crystal  symmetry  method  remark  result  experiment
Cs2Sb  Pnma, No. 62  optB88-vdW  -  formation energy per atom -0.55 eV/atom  -
O'3-sodium nickel oxide  C2/m, No. 12  HSE06+D3  in its own antiferromagnetic order  net magnetization 0.00 Bohr magnetons per atom  -
calcium metatantalate (CaTa2O6)  Pnma, No. 62  revPBE  -  static k value 58.8  CaTa2O6 (phase not stated): static permittivity = 21.2 (ceramic, sintered at 1600 C)
distorted-rutile niobium dioxide  I41/a, No. 88  HSE06+D3  -  unit-cell edge length a 13.626 Å; c-axis lattice parameter 5.904 Å  a = 13.71, c = 5.985 Å (tetragonal, superstructure cell of rutile type)
BaEu2ZnO5  Pnma, No. 62  r2SCAN+rVV10  -  atomization energy per atom 5.38 eV/atom  -
yttrium gallium garnet (Y3Ga5O12)  Ia-3d, No. 230  r2SCAN+D3  -  elastic tensor component C33 294 GPa; elastic tensor component C44 94.6 GPa; elastic tensor component C66 94.6 GPa  C44 = 95.52 GPa (garnet, single crystal)
SmCrO3  Pnma  LAK  -  unit-cell edge length a 5.584 Å; length of lattice vector b 7.726 Å; c-axis lattice parameter 5.406 Å  a = 5.501, b = 7.645, c = 5.368 Å (polycrystal, 295 K, powder X-ray diffraction, on the paper's own axes)
B2 zirconium cobalt  Pm-3m, No. 221  RPBE  -  unit-cell edge length a 3.224 Å  a = 3.197 Å (B2)